Compound, Space group, System, measured, Functional, Remark, Result
P2S2Se, Immm, -, -, PET-OMat-S (machine-learned potential), -, volume 19 Å³ per atom
Rb2SnSb2, Ibam, -, -, DD-RSH-CAM, -, calculated band gap 1.5 eV
open-framework elemental silicon (Si24), -, under uniaxial strain of +1.6% in the [001] direction, "unstrained Si (Fd-3m): volume = 20.02 Å³/atom (298 K, diffraction)", DFT-PBEsol, -, volume 22 Å³ per atom
K2ZrTaS6, Fm-3m, -, -, DFT-PBEsol, -, bulk modulus 77 GPa
pyrochlore Y2V2O7, -, -, -, vdW-DF2, -, density of states within about 0.4 eV of the Fermi level 0.463 states/eV per atom; spin polarisation near the Fermi level 95.40 %; largest spin moment on one atom 0.986 μB
LiLa2FeO6, R-3, -3% equibiaxial strain in (11-20), -, HSEsol, not the ground state; doubtful, mean electron mass 1.43 electron masses
MgIrSn2, Cmcm, -, -, PET-OMat-S (machine-learned potential), without LO-TO splitting, top optical phonon 217 cm⁻¹
FeCo2Pt5, Cmmm, -, -, BEEF-vdW, -, density of states within about 0.2 eV of the Fermi level 1.101 states/eV per atom; spin polarisation near the Fermi level -49.10 %; largest spin moment on one atom 3.003 μB
Pb2Hg2SeTe3, R-3m, -, -, DFT-PBEsol, -, volume 29 Å³ per atom
Si2H2Cl4, P21/c, at 2 GPa, -, DFT-HSE06, -, calculated smallest direct gap 5.705 eV
Rh3Au, Cmmm, -, -, WC, -, density of states within about 0.2 eV of the Fermi level 1.716 states/eV per atom; mean Fermi velocity 3.058 10⁵ m/s
TiNiCu4Al2, Pmmm, +2% equibiaxial strain in (010), -, DFT-HSE06, -, calculated band gap 0.0 eV
TaW4ZrN6, P-6m2, -, -, DFT-r2SCAN, -, density 14.17 g/cm³; mean distance to the nearest neighbour 2.192 Å; lattice constant a 2.913 Å; lattice constant c 17.40 Å; mean distance from the Zr site to its 6 nearest neighbours 2.368 Å
NbSnPt2S8, P2/m, -, -, DFT-HSE06, -, calculated band gap 0.0 eV
WCo2Zn, P4/mmm, -2.4% equibiaxial strain in (001), -, SevenNet-l3i5 (machine-learned potential), doubtful: it relaxed to a cell whose proportions differ from the given one's by over 8%, volume 12 Å³ per atom
Zr6CrAs2, P-62m, at 5 GPa, -, DFT-PBEsol, -, calculated band gap 0.0 eV
SnY4S7, P-3m1, -, -, SCAN+rVV10, -, mean electron mass 0.46 electron masses
GeSb2Se4, -, two-dimensional crystal, -, DFT-HSE06, -, calculated band gap 0.4 eV
Zn3STe2, P1, -, -, DFT-r2SCAN, -, energy relative to the C222 order -5.766 meV/atom
Ru4IrPtNi2Al8, Fmm2, -, -, DFT-PBEsol, -, density of states within about 0.4 eV of the Fermi level 0.293 states/eV per atom
Cd3GeS3Te, Amm2, -, -, GLLB-SC, -, mean electron mass 0.40 electron masses
Mo5Ni2, C2/m, -, -, BEEF-vdW, doubtful: it includes the strain energy of another functional's geometry, energy of formation 0.2 eV per atom
Ag2ZnSiO4, Pc, "+1.5% biaxial strain in the (010) plane, other dimensions held", -, DFT-PBEsol, -, calculated smallest direct gap 0.609 eV
Sr3RhC3P2N, Pm, -, -, DFT-PBEsol, -, shear modulus (Hill average) 16.94 GPa; Young's modulus (Hill average) 43.04 GPa; Poisson's ratio (Hill average) 0.270; longitudinal speed of sound in a polycrystal 3.722 km/s; transverse speed of sound in a polycrystal 2.088 km/s